First-principles data

Within r²SCAN, As2 B1 Ga5 N4 (space group P3m1, No. 156) is found to have a theoretical band gap of 0.00 eV.
Within AM05, Hf1 O1 S1 Zr1 (space group P3m1, No. 156) is found to have a theoretical band gap of 0.00 eV.
hexagonal cadmium monosulfide was studied in GW (G₀W₀@PBE), where its theoretical band gap equals 2.23 eV. In experiments on CdS (P63mc), the band gap is 2.42 eV.
anatase hafnium(IV) oxide was studied in GW (G₀W₀@PBEsol), where its theoretical band gap equals 6.45 eV. In the lab, HfO2 (phase not stated) shows a band gap of 5.68 eV (approximate value).
Cd5 Ga3 (space group Pmmm, No. 47) (under biaxial strain of +3% in the (010) plane) was studied in PW91, where its theoretical band gap equals 0.00 eV.
Within GGA-PBEsol, Al8 Co3 Cu3 Ni2 (space group Pmm2, No. 25) (at 20 GPa) is found to have a theoretical band gap of 0.00 eV.
Cl3 F3 Y2 (space group P-6m2, No. 187) was studied in GGA-PBE, where its theoretical band gap equals 4.19 eV.
ordered WS0.5Se1.5 (space group P3m1, No. 156) was studied in GW (G₀W₀@LDA) (remark: doubtful), where its theoretical band gap equals 1.19 eV.